Simulation summary

Crystal & Space group & System & Method & Remark & Result & measured \\
\hline
ZnSbI & Cmcm & - & vdW-DF3-opt2 & without LO-TO splitting & highest phonon wavenumber at q = 0 (without LO–TO splitting) 219 cm-1 & - \\
V5Si & Cmmm & at 3 GPa & DFT (r2SCAN) & - & lattice constant a 4.056 Å; lattice parameter b 12.22 Å; unit-cell edge length c 3.105 Å; density 6.101 g cm⁻³; ⟨dNN⟩ 2.524 Å; minimum first-shell distance around V 2.492 Å & - \\
rutile SnO2 & - & -3% uniaxial strain along [110] & HSE06+BSE & - & index of refraction n at a wavelength of 589 nm accounting for electron-hole attraction 2.062 & unstrained SnO2 (rutile, P42/mnm): refractive index 2.006 \\
Lu2Si2Se7 & C2/m & - & WC & - & cell volume per atom 26.6 Å³/atom & - \\
VIr2Zn & P4/mmm & - & DFT (LDA) & - & heat of formation -0.45 eV atom⁻¹ & - \\
CuCdGaS3 & Cm & -3% biaxial strain in the (001) plane & hybrid DFT (HSE06) & - & calculated lowest direct band-gap energy E_dir 1.483 eV; E_strained − E_unstrained 11.76 meV per atom; mean in-plane stress σ∥ (positive = tensile) -3.036 GPa & - \\
Ba10SrLa & I4/mmm & - & DFT (r2SCAN) & - & D(E) averaged from about 0.4 eV below to about 0.4 eV above EF 1.432 states/eV per atom; Hill-averaged shear modulus GH 6.49 GPa; Hill-averaged Young's modulus 15.83 GPa; elastic tensor component C11 20.69 GPa; elastic tensor component C12 1.20 GPa; elastic tensor component C13 7.20 GPa & - \\
TiNiCuAl & F-43m & - & DFT (LDA) & - & heat of formation -0.52 eV atom⁻¹ & - \\
PdPt5Ag2 & Immm & - & DFT (PBEsol) & - & min. optical phonon freq. at Γ (imag. as negative) 80.12 cm-1 & - \\
Ti2FeH2 & I4/mmm & - & SevenNet-l3i5 (machine-learned potential) & - & cell volume per atom 10.1 Å³/atom & - \\
ZnPbF6 & R-3 & +1% uniaxial strain along [1-100] & hybrid DFT (HSE06) & without LO-TO splitting & highest phonon wavenumber at q = 0 (without LO–TO splitting) 583 cm-1 & - \\
η-AuSn4 & Ccce & - & HSE12s & - & cell volume per atom 25.4 Å³/atom & AuSn4 (Aea2): volume 24.84 Å³/atom (diffraction) \\
Sc3GaAlN5 & R3m & +1.5% uniaxial strain along [0001] & PET-OMat-S (machine-learned potential) & - & cell volume per atom 13.4 Å³/atom & - \\
Sc2NiAg & P4/mmm & - & vdW-DF-cx & doubtful: it includes the strain energy of another functional's geometry & heat of formation -0.39 eV atom⁻¹ & - \\
Zr4CN & Cmmm & - & DFT (PBEsol) & - & min. optical phonon freq. at Γ (imag. as negative) 60.83 cm-1 & - \\
Ba2CuAgCd2S5 & Cm & +2.25% biaxial strain in the (001) plane, other dimensions held & MACE-MPA-0+D3(BJ) (machine-learned potential) & - & min. optical phonon freq. at Γ (imag. as negative) 39.08 cm-1 & - \\